DFT results

monoclinic In₄P₂AsSb in #6, neutral P vacancy defect (VP) (site 4 of 4), 32 atoms per supercell | B3LYP (remark: doubtful) | net μ_spin per cell 0.500 Bohr magnetons | maximum spin magnetic moment on a single atom 0.084 Bohr magnetons
orthorhombic AIS (AgInS₂) in #33 | HSE | cell volume per atom 24.8 Å³ per atom; vs expt.: volume = 24.22 Å³/atom (diffraction)
antiperovskite Ca₃SnO in #221 | rMS-RPBEl | computed band-gap energy 0.15 eV
tetragonal hafnium iron platinum antimonide (Hf₂FePtSb₂) in #122 | vdW-DF3-opt2 | cell volume per atom 19.9 Å³ per atom
tetragonal Sr-Mg-Al compound SrMg₆Al₂ in #123, K dopant on a Sr site (KSr), 1/4 substitution | GGA-PBEsol | ΔE_sub 1.47 eV
trigonal TiMo₂Si₂C₅ in #156, In dopant on a Si site (InSi) (site 1 of 2), 1/8 substitution | LDA (remark: doubtful: it includes the strain energy of another functional's geometry) | ΔE_sub 2.76 eV
Zr2TiGa2 in P4/mbm | GGA-PBEsol | single-crystal elastic constant C13 90.58 GPa | single-crystal elastic constant C33 173.6 GPa | single-crystal elastic constant C44 106.7 GPa | maximum spin magnetic moment on a single atom 0.591 Bohr magnetons | isotropic Poisson ratio (VRH) 0.239 | polycrystalline longitudinal sound velocity 5.834 km s⁻¹
trigonal SrMnTeO₆(112̄0) surface in #149, t_film = 7.6 Å | GGA-PBEsol | CBM depth below vacuum 5.31 eV
trigonal strontium ruthenium iron oxide (SrRuFeO₆) in #149 | PET-OMat-S (machine-learned potential) | lowest optical-branch frequency at the BZ center (negative for an imaginary mode) 114.5 cm⁻¹
monoclinic magnesium germanium nitride (MgGeN₂) in #14, (010)-oriented surface, t_film = 9.8 Å | LDA | ionisation energy 5.73 eV
Ir2AuZn3 in P4/mmm | r²SCAN | density of electronic states g(E) within roughly 0.2 eV on either side of the Fermi level 0.260 states/eV per atom
triclinic Mn-Fe compound Mn₂Fe₅ in #2 | MEAM (force field) | compression modulus 155 GPa
monoclinic MnSe₂O₅ in #15, neutral native Se interstitial (Seᵢ), 32 atoms per supercell | HSE12s | computed largest Eg near the Fermi energy 3.147 eV | computed energy gap between occupied and unoccupied states 3.147 eV | net μ_spin per cell 20 Bohr magnetons | maximum spin magnetic moment on a single atom 4.512 Bohr magnetons
hexagonal Co-Ni compound Co₃Ni(101̄0) surface in #194, t_film = 8.5 Å | HISS | computed band-gap energy 0.00 eV
Ir2ZnAl in P4/mmm, Cu substituting for Ir, 1 in 16 | r²SCAN | density of electronic states g(E) within roughly 0.4 eV on either side of the Fermi level 0.246 states/eV per atom
orthorhombic Rb₂PdF₂Cl₂ in #25, Cs dopant on a Rb site (CsRb) (site 2 of 2), 1/8 substitution | DD-r2SCANH | computed energy gap between occupied and unoccupied states 6.058 eV
Fe3Ni in R-3m, (0001) surface, 4.8 Å film | r²SCAN | surface energy per unit area 2.67 J m-2
triclinic magnesium tantalum oxide (Mg₂Ta₂O₇) in #2 | MACE-MPA-0 (machine-learned potential) | compression modulus 115 GPa
Y2Rh3Sn5 in P21, Al substituting for Sn (site 5 of 5), 1 in 20 | PET-OMat-S (machine-learned potential) | ΔE_sub 0.00 eV
orthorhombic Pt-Al compound Pt₅Al₃ in #55, Pd dopant on a Pt site (PdPt) (next to 5 Al and 7 Pt), 1/20 substitution | GGA-PBEsol | ΔE_sub -0.01 eV
tetragonal Zn₂SiGeP₄ in #82, neutral Zn vacancy defect (VZn) (site 2 of 2), 40-atom simulation cell, with respect to the elemental phases | LDA (remark: doubtful: it includes the strain energy of another functional's geometry) | energy of formation 3.32 eV
Sr2CaIr in Pnma | GGA-PBEsol | density of electronic states g(E) within roughly 0.4 eV on either side of the Fermi level 0.541 states/eV per atom | G_VRH 17.75 GPa | E_Hill 44.68 GPa | isotropic Poisson ratio (VRH) 0.259 | polycrystalline longitudinal sound velocity 3.211 km s⁻¹ | shear sound speed (polycrystalline) 1.832 km s⁻¹
hexagonal americium(III) chloride (AmCl₃) in #176, (0001)-oriented surface, t_film = 8.2 Å | r2SCAN+SOC | magnetic moment per atom 1.46 μB/atom
monoclinic titanium telluride (Ti₃Te₄) in #12, (110)-oriented surface, t_film = 7.1 Å | MVS | CBM depth below vacuum 4.66 eV